We ran PBE+rVV10L on Ru substituting for Os in Os in P63/mmc (1 in 36) and found that its D(E) averaged from about 0.4 eV below to about 0.4 eV above E<sub>F</sub> is 0.613 states/eV per atom. When the (001) surface of niobium chromium nitride (Nb<sub>4</sub>CrN<sub>5</sub>) in #139 (11.0 Å thick film) is calculated with DFT (PBEsol) (remark: not the ground state; doubtful), the D(E) averaged from about 0.2 eV below to about 0.2 eV above E<sub>F</sub> is 0.498 states/eV per atom and the largest atomic spin magnetic moment is 2.317 μ_B. When silver gallate (11-20) in #156 (4.6 Å thick film) is calculated with DFT-LDA, the calculated bandgap energy is 1.08 eV. Measurements on bulk AgGaO2 (3-layer polytype, R-3m) find a band gap of 2.5 eV (powder, diffuse reflectance). When a free-standing 2D crystal of Sn<sub>3</sub>Ge<sub>3</sub>H<sub>2</sub> is calculated with r2SCAN meta-GGA, the D(E) averaged from about 0.2 eV below to about 0.2 eV above E<sub>F</sub> is 0.052 states/eV per atom. When the (100) surface of CoCuAl2 in Pmn21 (8.3 Å film) is calculated with DFT (PBEsol), the D(E) averaged from about 0.2 eV below to about 0.2 eV above E<sub>F</sub> is 0.380 states/eV per atom. We ran DFT-LDA on the (110) surface of RhNiAl<sub>2</sub> intermetallic in #123 (6.3 Å thick film) and found that its D(E) averaged from about 0.2 eV below to about 0.2 eV above E<sub>F</sub> is 0.487 states/eV per atom. We ran GFN1-xTB (tight binding) on niobium tungsten sulfide (NbW<sub>3</sub>S<sub>8</sub>) in #25 and found that its D(E) averaged from about 0.4 eV below to about 0.4 eV above E<sub>F</sub> is 0.309 states/eV per atom. When Zr<sub>3</sub>Ge<sub>3</sub>N<sub>8</sub> in #5 is calculated with PBE0@PBE, the calculated bandgap energy is 3.60 eV. We ran DFT (PBEsol) on calcium gallium antimonide (Ca<sub>2</sub>GaSb) in #38 and found that its D(E) averaged from about 0.2 eV below to about 0.2 eV above E<sub>F</sub> is 0.659 states/eV per atom and its average Fermi velocity is 3.465 10⁵ m/s. When the (110) surface of IrRhNiAl<sub>3</sub> intermetallic in #99 (6.3 Å thick film) is calculated with DFT (PBE), the work function φ is 4.85 eV. We ran DFT (PBEsol) on cadmium zinc telluride (Cd<sub>2</sub>ZnTe<sub>3</sub>) in #44 and found that its formation energy from the elements is -0.38 eV/atom. We ran DFT (PBEsol) on the (11-20) surface of InGaAl2Sb4 in R3m (11.0 Å film) and found that its calculated bandgap energy is 0.49 eV. We ran MACE-MPA-0+D3(BJ) (machine-learned potential) on CaAl4O7 in C2/c and found that its formation energy from the elements is -3.26 eV/atom. Experiment gives it a formation enthalpy of -950.7 kcal/mol, or -3.436 eV/atom (298 K). We ran r2SCAN meta-GGA on a neutral nitrogen monovacancy (site 1 of 3) in Nb<sub>2</sub>W<sub>2</sub>CN<sub>3</sub> in #6 (pure-element reservoirs, 24-atom supercell) and found that its defect formation enthalpy ΔH<sub>f</sub> is 3.41 eV. We ran r2SCAN meta-GGA on carbon incorporated on the nitrogen sublattice in strontium nitride bromide in #166 (1-in-7 replacement) and found that its cell parameter a is 3.971 Å, its lattice parameter c is 21.95 Å, its mean dopant–neighbour distance over the 6 closest atoms is 2.725 Å and its relative change in mean atomic volume is 1.504 %. When orthorhombic indium(II) sulfide (001) (5.9 Å thick film) is calculated with DFT-LDA, the VBM depth below vacuum is 5.60 eV. We ran DFT (PBEsol) on magnesium zinc oxide (Mg<sub>2</sub>ZnO<sub>3</sub>) in #12 and found that its average distance from Mg to its 6 nearest neighbors is 2.107 Å. When B27 titanium monosilicide (010) (3.6 Å thick film) is calculated with DFT (PBEsol), the surface energy per unit area is 2.21 J/m². We ran PBE+D4 on the (110) surface of roquesite (copper indium disulfide) (5.9 Å thick film) and found that its VBM depth below vacuum is 5.18 eV. Measurements on CuInS2 (I-42d) find an ionisation energy of 5.05 eV. When anti-Ruddlesden-Popper Ca<sub>4</sub>P<sub>2</sub>O (100) (11.1 Å thick film) is calculated with DFT (PBEsol), the mean nearest-neighbour distance is 2.495 Å, the slab thickness d between the centres of the outermost atoms is 9.385 Å and the closest atom–atom distance is 2.229 Å. We ran GFN1-xTB (tight binding) on indium(III) phosphide and found that its atomic volume is 26.7 Å³ per atom. Experiment gives it a volume of 25.03 Å³/atom (diffraction). When the (001) surface of MnFe<sub>2</sub>Co<sub>2</sub> intermetallic in #71 (6.1 Å thick film) is calculated with r²SCAN+rVV10, the net spin moment is 2.46 μB/atom. When the (010) surface of hafnium niobium titanium carbide (HfNb<sub>2</sub>TiC<sub>4</sub>) in #12 (7.9 Å thick film) is calculated with DFT (PBEsol), the D(E) averaged from about 0.2 eV below to about 0.2 eV above E<sub>F</sub> is 0.323 states/eV per atom. When the (11-20) surface of indium gallium nitride (InGaN<sub>2</sub>) in #160 (6.8 Å thick film) is calculated with r2SCAN meta-GGA, the VBM depth below vacuum is 5.55 eV. We ran DFT (PBE) on the (010) surface of GaAlN2 in Cm (7.9 Å film) and found that its surface energy per unit area is 1.94 J/m². We ran WC on chalcopyrite magnesium silicon arsenide (110) (10.5 Å thick film) and found that its calculated direct band gap is 0.932 eV. As measured, bulk MgSiAs2 (I-42d) has a band gap of 1.83 eV. When the (11-20) surface of magnesium aluminum nitride (MgAl<sub>2</sub>N<sub>2</sub>) in #166 (9.1 Å thick film) is calculated with DFT (PBE), the conduction band minimum below the vacuum level is 3.18 eV. We ran r²SCAN+D3(BJ) on CdZnCl2Br2 in Cm and found that its cell parameter a is 12.39 Å, its unit-cell edge length b is 3.774 Å, its lattice parameter c is 6.560 Å, its D<sub>calc</sub> is 4.528 g cm⁻³, its mean nearest-neighbour distance is 2.552 Å and its lattice parameter β (conventional cell) is 102.3 degrees. When the (11-20) surface of TiSiC2 in P3m1 (8.1 Å film) is calculated with DFT (PBEsol), the calculated bandgap energy is 0.98 eV. When Br_{I} (next to 3 Mn) in PbMnI4 in R-3m, No. 166 (on 1 of 16 sublattice sites) is calculated with PBE+D3(BJ), the calculated largest energy gap near the Fermi level is 1.331 eV and the calculated E<sub>LUMO</sub> − E<sub>HOMO</sub> is 1.331 eV. When Cd substituting for Ga in InGaZnO4 in R3m (1 in 4) is calculated with DFT (PBE) (remark: doubtful: it includes the strain energy of another functional's geometry), the ΔE<sub>sub</sub> is 3.65 eV. When neutral gallium on the selenium site (site 5 of 6) in a sheet of indium gallium selenide (In<sub>5</sub>GaSe<sub>6</sub>) (36-atom host supercell) is calculated with r2SCAN meta-GGA (remark: doubtful), the VBM depth below vacuum is 5.16 eV.